Simulation summary

* RaPbSeO6 (space group P312): mTASK CBM effective mass 0.55 m_e
* K4SeSO6 (space group #156): DFT-PBEsol (remark: without LO-TO splitting) top zone-centre optical mode 941 cm⁻¹
* WMo$_5$C$_6$ (space group P$\bar{6}$m2): DFT-PBEsol electrical resistivity at 300 K 8.4 μΩ·cm
* ordered Ga$_{0.25}$Al$_{0.75}$N (space group P$\bar{4}$3m): GLLB-SC calculated VBM–CBM gap 5.48 eV; vs experimental value: Ga0.25Al0.75N (alloy, wurtzite, P63mc): band gap = 5.25 eV (film, 300 K, deep-UV photoluminescence)
* Zr$_2$NTe (space group P6$_3$/mmc): r2SCAN+SOC formation enthalpy -1.32 eV per atom
* HgZn$_2$S$_3$ (space group R3m): DFT (LDA) hole effective mass m$_h$* harmonically averaged over directions 0.330 m_e, Hill-averaged shear modulus G$_H$ 24.87 GPa, E$_{Hill}$ 67.07 GPa, stiffness matrix element C11 104.8 GPa, stiffness matrix element C12 55.54 GPa
* Sc2InP (space group C2/m): hybrid DFT (HSE06) calculated VBM–CBM gap 0.00 eV
* ordered Zn$_{0.5}$Cd$_{0.5}$N$_6$ (space group P1): DFT-PBEsol (remark: doubtful: the cell and its end members may not have kept one structure) formation energy referenced to the C2 phases of ZnN$_6$ and CdN$_6$ 1.920 meV per atom
* Ti2ZnN (space group P63/mmc), +1.2% uniaxial strain along [1-100]: hybrid DFT (HSE06) volume per atom 13.1 Å^3/atom
* BN (space group Fmm2): vdW-DF-cx (remark: doubtful: it includes the strain energy of another functional's geometry) formation enthalpy -1.34 eV per atom; vs experimental value: BN (hexagonal, P63/mmc): formation enthalpy = -254.4 kJ/mol (298 K)
* Ta$_4$Mo (space group R$\bar{3}$m), uniaxially strained by +1.5% along [11$\bar{2}$0]: HISS calculated VBM–CBM gap 0.00 eV
* In$_3$Al$_2$N$_3$As$_2$ (space group R3m): DFT-PBEsol volume per atom 17.8 Å^3/atom
* Ga$_7$N$_3$Sb$_4$ (space group R3): DFT-PBEsol average DOS within approximately ±0.4 eV of the Fermi level 0.187 states/eV per atom
* Ga4N2PAs (space group R3m): DFT-PBEsol average DOS within approximately ±0.2 eV of the Fermi level 0.100 states/eV per atom
* L12 TaIr3 (space group Pm-3m), at 4 GPa: hybrid DFT (HSE06) volume per atom 14.5 Å^3/atom; vs experimental value: TaIr3 (Pm-3m) at ambient pressure: volume = 14.67 Å³/atom (diffraction)
* Mg$_2$SnPbS$_2$Se$_2$ (space group Cm), uniaxially strained by +2% along [001]: DFT (r2SCAN) (remark: without LO-TO splitting) top zone-centre optical mode 276 cm⁻¹
* BaSrZnB2O6 (space group Cm): DFT (r2SCAN) hole effective mass m$_h$* harmonically averaged over directions 1.277 m_e
* YTiGe (space group P4/nmm): PBEsol+DMFT largest long-lived d-shell local moment in the paramagnetic state 0.335 Bohr magnetons, largest equal-time local magnetic moment of any d shell 1.664 Bohr magnetons, mass enhancement m*/m 1.242
* Mg$_4$Pd$_2$SnGe (space group P$\bar{6}$m2): optB88-vdW average DOS within approximately ±0.2 eV of the Fermi level 0.261 states/eV per atom
* Ca$_4$AsPF$_2$ (space group Pmm2): DFT (r2SCAN) formation enthalpy -2.42 eV per atom
* Sr$_2$CdBi$_2$ (space group Cmc2$_1$): optB88-vdW volume per atom 36.1 Å^3/atom
* TiNi$_2$B$_2$ (space group I4/mmm): DFT-PBEsol lowest ω$_{opt}$(Γ) (< 0 if imaginary) 206.0 cm⁻¹, e-ph resistivity at 300 K (I ∥ ab) 21.16 μΩ·cm, ρ$_c$ (phonon-limited, 300 K) 8.964 μΩ·cm, λ$_e$-ph 0.356, electronic mean free path ℓ at 300 K 6.893 nm
* BiSb$_3$S$_4$Te$_2$ (space group Cm): rVV10 (remark: doubtful: the cell and its end members may not have kept one structure) formation energy referenced to the R3m phases of Bi$_2$S$_2$Te and Sb$_2$S$_2$Te -8.499 meV per atom
* AgGaSe$_2$O$_8$ (space group C2/m), constrained to the AgAlSe$_2$O$_8$ lattice: GAM calculated VBM–CBM gap 1.70 eV